DFT results

* trigonal ordered Sc1.5Ga0.5YN3 in P3m1, no. 156: r2SCAN+D3(BJ) formation energy -1.67 eV/atom
* rhombohedral magnesium carbodiimide (MgCN2) in R-3m, no. 166: GW (G0W0@r2SCAN) calculated smallest direct gap 6.900 eV
* monoclinic Ba4O3F2 in C2/m, no. 12: PBEsol lowest optical phonon at the zone centre (negative if imaginary) 50.37 cm⁻¹, mean electronic relative permittivity 3.254, mean lattice thermal conductivity at 300 K 1.331 W/(m K), mean lattice thermal conductivity at 300 K with a single isotope of each element 1.332 W/(m K), long-wavelength refractive index (mean over directions) 1.804
* tetragonal copper monoxide (CuO) in P42/mmc, no. 131: PET-OMAD-S (machine-learned potential) shear modulus (Hill average) 17.05 GPa, Young's modulus (Hill average) 49.29 GPa, elastic constant C11 198.6 GPa, elastic constant C12 79.10 GPa, elastic constant C13 139.6 GPa, elastic constant C33 338.7 GPa [experimental value: CuO (C2/c): shear modulus 47 GPa (polycrystal, measured elastic data extrapolated to full density), Young's modulus 125 GPa (polycrystal, measured elastic data extrapolated to full density)]
* monoclinic ordered Zn0.5Cd0.5Ga2O4 in C2/m, no. 12, [001]–[010] shear strain: +1.2%: r2SCAN mean distance to the nearest neighbour 1.929 Å, shortest distance from Zn to its first shell of neighbours 2.064 Å, longest distance from Zn to its first shell of neighbours 2.161 Å
* monoclinic SnZnPb2Se4 in P2/m, no. 10: r2SCAN density 7.272 g/cm³, mean distance to the nearest neighbour 2.881 Å, lattice constant a 7.230 Å, lattice constant b 4.179 Å, lattice constant c 7.314 Å, β of the conventional cell 109.1 °
* tetragonal V2LaSi2C in P4/mmm, no. 123: PBEsol formation energy -0.67 eV/atom
* monoclinic ordered SrZnInAl1.5Ga0.5 in C2, no. 5: PBEsol bulk modulus 54 GPa
* CaZnSi in P4/nmm: PET-OMAD-S (machine-learned potential) elastic constant C44 39.64 GPa, Poisson's ratio (Hill average) 0.235, longitudinal speed of sound in a polycrystal 5.388 km/s, transverse speed of sound in a polycrystal 3.172 km/s, elastic Debye temperature 387.0 K
* rhombohedral B4N2PAs in R3m, no. 160, under uniaxial strain of +2.4% in the [11-20] direction: SevenNet-l3i5 (machine-learned potential) lowest optical phonon at the zone centre (negative if imaginary) 136.3 cm⁻¹
* monoclinic BiScAs2Se4Te2 in Cm, no. 8: r2SCAN+D3(BJ) density 5.995 g/cm³, mean distance to the nearest neighbour 2.670 Å, lattice constant a 19.76 Å, lattice constant b 3.937 Å, lattice constant c 6.983 Å, β of the conventional cell 96.19 °
* monoclinic PtSn2S4Se2 in C2/m, no. 12, +1% (100) biaxial strain, out-of-plane dimension fixed: PET-OMat-S+D3(BJ) (machine-learned potential) (remark: without LO-TO splitting) highest zone-center phonon 321 cm-1
* trigonal IrLiTe2 in P-3m1, no. 164, [11-20]–[1-100] shear strain: +2.25%: LDA (remark: without LO-TO splitting) highest zone-center phonon 338 cm-1
* hexagonal GaPdHf in P-6m2, no. 187: MS2 (remark: doubtful: the cell isn't fully relaxed) volume 16.5 Å³/atom [experimental value: GaPdHf (P-62c): volume 16.99 Å³/atom (293 K, diffraction)]
* beta-elemental tin in I41/amd, no. 141, biaxially strained by -0.8% in the (100) plane: LDA (remark: without LO-TO splitting) highest zone-center phonon 131 cm-1 [experimental value: unstrained Sn (beta-Sn, body-centred tetragonal, I41/amd): highest zone-centre phonon 125.1 cm⁻¹ (300 K, Raman scattering)]
* trigonal Al2GaAs3 in P3m1, no. 156: HSE06 calculated smallest direct gap 2.029 eV
* tetragonal HgAg2GeS4 in I-42m, no. 121: PET-OMat-S (machine-learned potential) shear modulus (Hill average) 16.46 GPa, Young's modulus (Hill average) 44.69 GPa, elastic constant C11 64.72 GPa, elastic constant C12 46.69 GPa, elastic constant C13 44.99 GPa, elastic constant C33 67.80 GPa
* Na8Se3S in Pm-3m: PBEsol transverse speed of sound in a polycrystal 2.532 km/s, elastic Debye temperature 286.3 K
* orthorhombic TiAg2Se3 in Imm2, no. 44: HSE06 calculated band gap 1.64 eV
* V2Os3 in I4/mmm: HSE06 calculated band gap 0.00 eV
* Hf2NbTe2 in I4/mmm: HSE06+D3(BJ) (remark: without LO-TO splitting) highest zone-center phonon 243 cm-1
* tetragonal InAgCa2 in P4/mmm, no. 123: r2SCAN formation energy -0.41 eV/atom
* cubic SnScBa2O6 in Fm-3m, no. 225: OFR2 formation energy -2.67 eV/atom
* rhombohedral BiIn2AgI6 in R3, no. 146: HSE06 volume 42.4 Å³/atom